Simulation summary

Task: estimate the r2SCAN meta-GGA result for KTaO₃(110) in C2/c (7.8 Å thick film).
Answer: electron affinity χ 1.53 eV

Task: estimate the r2SCAN meta-GGA result for Ge substituting for Al (8-fold site) in Ca3Ag2Al9 in C2/m (1 in 18).
Answer: unit-cell edge length a 13.45 angstrom, b-axis length 10.09 angstrom, c 4.409 angstrom, mean distance between the dopant and its 8 nearest neighbours 2.951 angstrom and relative change in mean atomic volume 0.898 %

Task: estimate the DFT-LDA result for a two-dimensional (2D) nanosheet of ZrMoSe₄ in Cm (1-layer-thick film).
Answer: ionization potential (IP) 5.96 eV

Q: What does PBEsol+DMFT give for a neutral Al vacancy in Ti2Cu3Al in P63/mmc (36-atom cell)?
A: The maximum dynamically screened moment of a d shell in the paramagnetic state is 0.763 Bohr magnetons and the maximum instantaneous local moment of a d shell is 1.785 Bohr magnetons.

Q: What does HSE06 hybrid DFT give for TiIr₂In(110) in P4/mmm (6.3 Å thick film)?
A: The electronic DOS in a window of about ±0.2 eV centered on the Fermi energy is 0.671 states/eV per atom.

Q: What does HSE12s give for a slab model of the (001) surface of PdIn (about 10 Å thick, with cadmium in place of the outermost indium)?
A: The work function is 4.37 eV.

Q: What does HSE06 hybrid DFT give for a v_{V}⁰ center (14-fold site) in Ti₄V₉ in R-3m (simulation box of 52 atoms)?
A: The electronic DOS in a window of about ±0.4 eV centered on the Fermi energy is 1.008 states/eV per atom.

Task: estimate the AM05 result for Ti₂TaVN₂ in P4mm.
Answer: calculated E_gap 0.00 eV

Task: estimate the DFT-LDA result for D019 Fe₃Ga in P6₃/mmc.
Answer: cell spin magnetic moment 39.71 Bohr magnetons and maximum atom-resolved spin moment 2.255 Bohr magnetons
In experiments on Fe3Ga (Fm-3m), the ordered moment is 1.7 μB (for Fe).

Q: What does HSE06 hybrid DFT give for ZrTa2Ru4Ga in C2/m?
A: The calculated E_gap is 0.00 eV.

Q: What does r²SCAN+SOC give for MgHfAs₂ in R3m (remark: doubtful: it includes the strain energy of another functional's geometry)?
A: The formation energy is -0.87 eV per atom.

Task: estimate the PBEsol+DMFT result for ordered RuCl₂.₅I₀.₅ in Amm2.
Answer: maximum dynamically screened moment of a d shell in the paramagnetic state 0.297 Bohr magnetons and maximum instantaneous local moment of a d shell 1.402 Bohr magnetons

Q: What does HSE06 hybrid DFT give for ZnAs₂ in P4₃2₁2?
A: The calculated smallest direct gap is 1.772 eV.
Measurements on ZnAs2 (P21/c) find a band gap of 0.9 eV (298 K).

Task: estimate the r2SCAN meta-GGA result for Ta₅Mo(10-10) in P-3m1 (8.0 Å thick film).
Answer: mean NN distance 2.710 angstrom, slab thickness d between the centres of the outermost atoms 6.489 angstrom and shortest nearest-neighbor distance 2.624 angstrom

Q: What does rigid-ion Morse (force field) give for ordered Zr₀.₅Ti₀.₅O₂(100) in P-42₁m (11.8 Å thick film)?
A: The surface formation energy is 2.12 J/m2.

Q: What does r2SCAN meta-GGA give for PtPdSi2 in Pmc21?
A: The formation energy is -0.60 eV per atom.

Task: estimate the DFT (PBEsol) result for Zr3TaC2N2 in R-3m.
Answer: electronic DOS in a window of about ±0.2 eV centered on the Fermi energy 0.292 states/eV per atom, Voigt–Reuss–Hill shear modulus 185.1 GPa, E_VRH 454.5 GPa, c11 513.1 GPa, c12 140.4 GPa and c13 178.9 GPa

Q: What does r2SCAN meta-GGA give for a P_{N} center in Hf₆InN in R-3 (1 in every 4 substituted)?
A: The unit-cell edge length a is 8.515 angstrom, the c is 7.712 angstrom, the mean distance between the dopant and its 6 nearest neighbours is 2.448 angstrom and the relative change in mean atomic volume is 2.687 %.

Task: estimate the mBEEF result for Co substituting for Fe in HfFeAl5 in P4/mmm (1 in 4) (remark: doubtful: it includes the strain energy of another functional's geometry).
Answer: energy of substitution -0.75 eV

Task: estimate the r2SCAN meta-GGA result for TiTaC₂ in P2/m.
Answer: unit-cell edge length a 5.390 angstrom, b-axis length 3.118 angstrom and c 7.634 angstrom

Q: What does PET-OMAD-S (machine-learned potential) give for LiBa₃SrB₃N₆ in R-3m?
A: The Debye temperature derived from elastic moduli is 365.9 K.

Q: What does LAK give for a Fe_{Ru} center (site 3 of 6) in Ru₆NiCu₂Al₅ in P4mm (x_Fe = 16.7%)?
A: The degree of spin polarisation around EF is -30.01 % and the maximum atom-resolved spin moment is 2.561 Bohr magnetons.

Q: What does r2SCAN meta-GGA give for a V_{O}⁰ center (next to 1 Cr) in Ba₂CaCr₂O₆ in I4/mmm (simulation box of 44 atoms) (remark: doubtful: the moment doesn't fit the electron count, so bands are partly filled on this k-mesh)?
A: The cell spin magnetic moment is 24.22 Bohr magnetons and the maximum atom-resolved spin moment is 2.837 Bohr magnetons.

Task: estimate the sX-LDA result for Mg₂GaSbN₄ in Pmc2₁.
Answer: me* 0.18 m0

Task: estimate the DFT-LDA result for the (10-10) surface of Fe2Co2PtNi in P-3m1 (14.0 Å film).
Answer: electronic DOS in a window of about ±0.2 eV centered on the Fermi energy 0.879 states/eV per atom, degree of spin polarisation around EF -59.82 % and maximum atom-resolved spin moment 3.098 Bohr magnetons

Q: What does HISS give for Pt₃Si(110) in C2/m (4.5 Å thick film)?
A: The work function is 5.49 eV.

Q: What does r2SCAN meta-GGA give for BaMgAuGa₂(010) in Imm2 (11.4 Å thick film)?
A: The surface formation energy is 0.84 J/m2.

Task: estimate the DFT (PBEsol) result for the (110) surface of KAt in Fm-3m (12.7 Å film).
Answer: surface formation energy 0.18 J/m2

Task: estimate the HSEsol result for a F_{O} center (site 3 of 4) in CaZrTi₂O₇ in C2 (1 in every 21 substituted).
Answer: calculated widest gap in the density of states around EF 3.661 eV, calculated energy separation between the highest filled and lowest empty states 1.888 eV, cell spin magnetic moment 1 Bohr magnetons and maximum atom-resolved spin moment 0.672 Bohr magnetons

Q: What does HSE12s give for CsCd₄P₃ in P4/mmm?
A: The calculated widest gap in the density of states around EF is 1.194 eV and the calculated energy separation between the highest filled and lowest empty states is 1.194 eV.

Task: estimate the HISS result for a slab model of the (11-20) surface of Ru₂Co₂NiAl₅ (approximately 8 Å thick, indexed in the unit cell of the ordered structure).
Answer: work function 4.78 eV

Task: estimate the HSE03 result for a B_{N} center in Nb₂CN in Cmc2₁ (1 in every 8 substituted).
Answer: electronic DOS in a window of about ±0.4 eV centered on the Fermi energy 0.501 states/eV per atom